1. MgZn4InAlO8 [R3m]: HSE06 hybrid DFT calculated minimum vertical gap between the valence and conduction bands 2.84 eV
2. BaBi$_2$O$_4$ [R$\bar{3}$m]: HSE06+D3 calculated minimum vertical gap between the valence and conduction bands 3.60 eV, volumetric mass density 7.43 g/cm^3, E$_{hull}$ (compound itself excluded from the hull) 99 meV/atom
3. Be$_2$Nd$_2$O$_5$ [C2/c]: r2SCAN meta-GGA (remark: 4f levels left out) calculated minimum vertical gap between the valence and conduction bands 4.67 eV
4. BaHfKNbO$_6$ [F$\bar{4}$3m]: r2SCAN meta-GGA calculated minimum vertical gap between the valence and conduction bands 2.91 eV
5. Cs4Hg3ZnGa4Te12 [C2/c]: HSE06 hybrid DFT calculated minimum vertical gap between the valence and conduction bands 1.74 eV
6. 1T-platinum disulfide: HSE06 hybrid DFT calculated minimum vertical gap between the valence and conduction bands 1.62 eV
7. F$_{28}$H$_8$K$_{10}$LiN$_2$RhZn$_6$ [P1]: HSE06 hybrid DFT calculated minimum vertical gap between the valence and conduction bands 4.64 eV, calculated band gap including spin-orbit coupling 4.55 eV
8. Cs2MgGeTe4 [C2/c]: HSE06 hybrid DFT calculated minimum vertical gap between the valence and conduction bands 1.30 eV, calculated band gap including spin-orbit coupling 1.20 eV
9. AgLuMg$_2$S$_4$ [Cmmm]: HSE06 hybrid DFT calculated minimum vertical gap between the valence and conduction bands 3.18 eV, calculated band gap including spin-orbit coupling 2.51 eV
10. Ag$_2$Ba$_3$Si$_2$Te$_8$ [I$\bar{4}$2d]: HSE06 hybrid DFT calculated minimum vertical gap between the valence and conduction bands 1.49 eV
11. BaHf2SnS6 [Pmn21]: HSEsol calculated minimum vertical gap between the valence and conduction bands 1.50 eV, calculated band gap including spin-orbit coupling 1.50 eV, volumetric mass density 5.86 g/cm^3, E$_{hull}$ (compound itself excluded from the hull) 34 meV/atom
12. LaSb$_3$Zn$_3$ [R$\bar{3}$]: HSEsol calculated minimum vertical gap between the valence and conduction bands 0.58 eV, calculated band gap including spin-orbit coupling 0.25 eV, volumetric mass density 6.28 g/cm^3, E$_{hull}$ (compound itself excluded from the hull) 16 meV/atom
13. Ba$_3$In$_2$Lu$_2$O$_9$ [R3]: HSE06 hybrid DFT calculated minimum vertical gap between the valence and conduction bands 4.12 eV
14. AgB$_2$CuSe$_4$ [I$\bar{4}$]: HSE06 hybrid DFT calculated minimum vertical gap between the valence and conduction bands 2.64 eV
15. zinc-blende boron arsenide: HSE06 hybrid DFT calculated minimum vertical gap between the valence and conduction bands 4.12 eV, volumetric mass density 5.24 g/cm^3, E$_{hull}$ (compound itself excluded from the hull) 14 meV/atom; vs measured: smallest direct gap = 4.12 eV (zinc blende, 300 K, spectroscopic ellipsometry), density = 5.22 g/cm³ (zincblende, 300 K)
16. Ag$_5$O$_4$PSe [P4/nmm]: HSE06 hybrid DFT calculated minimum vertical gap between the valence and conduction bands 1.72 eV
17. Cs$_2$GeHg [Cmcm]: HSE06 hybrid DFT calculated minimum vertical gap between the valence and conduction bands 0.55 eV
18. Zn2Te3O8 [C2/c]: HSE06 hybrid DFT calculated minimum vertical gap between the valence and conduction bands 4.75 eV
19. SrTe$_2$ [Pa$\bar{3}$]: HSE06 hybrid DFT calculated minimum vertical gap between the valence and conduction bands 2.57 eV
20. CsFSZn [Cmcm]: HSE06 hybrid DFT calculated minimum vertical gap between the valence and conduction bands 3.70 eV, calculated band gap including spin-orbit coupling 3.46 eV, volumetric mass density 4.21 g/cm^3, E$_{hull}$ (compound itself excluded from the hull) 109 meV/atom
21. RuTeSe [Pca21]: HSE06 hybrid DFT calculated minimum vertical gap between the valence and conduction bands 1.11 eV
22. Li$_3$Lu$_2$O$_5$Rb [Cmcm]: HSE06 hybrid DFT calculated minimum vertical gap between the valence and conduction bands 5.58 eV, volumetric mass density 6.38 g/cm^3, E$_{hull}$ (compound itself excluded from the hull) 10 meV/atom
23. CoCs$_2$H$_6$Li [P$\bar{3}$m1]: HSE06 hybrid DFT calculated minimum vertical gap between the valence and conduction bands 4.49 eV, calculated band gap including spin-orbit coupling 4.42 eV
24. FeB2O4 [I-4]: r²SCAN+U calculated minimum vertical gap between the valence and conduction bands 3.15 eV
25. trigonal BiCs4Dy2PrS7Se [P3m1]: HSE06 hybrid DFT (remark: 4f levels left out) calculated minimum vertical gap between the valence and conduction bands 2.57 eV
26. CdO$_2$P$_2$Th$_2$ [P$\bar{4}$m2]: HSE06 hybrid DFT calculated minimum vertical gap between the valence and conduction bands 0.97 eV
27. Hg$_3$MoO$_6$ [Ia$\bar{3}$]: r²SCAN+U calculated minimum vertical gap between the valence and conduction bands 1.66 eV, calculated band gap including spin-orbit coupling 1.60 eV
28. BiTe$_3$Y [R$\bar{3}$m]: HSE06 hybrid DFT calculated minimum vertical gap between the valence and conduction bands 1.42 eV
29. GdYO2Te [I4mm]: HSE06 hybrid DFT calculated minimum vertical gap between the valence and conduction bands 2.20 eV
30. nasonite (Ca$_4$Cl$_2$O$_{21}$Pb$_6$Si$_6$): HSE06 hybrid DFT calculated minimum vertical gap between the valence and conduction bands 4.52 eV
31. GeSbScTe$_4$ [P2$_1$/m]: HSE06 hybrid DFT calculated minimum vertical gap between the valence and conduction bands 0.89 eV
32. KNbS$_2$ [P6$_3$/mmc]: HSE06 hybrid DFT calculated minimum vertical gap between the valence and conduction bands 1.54 eV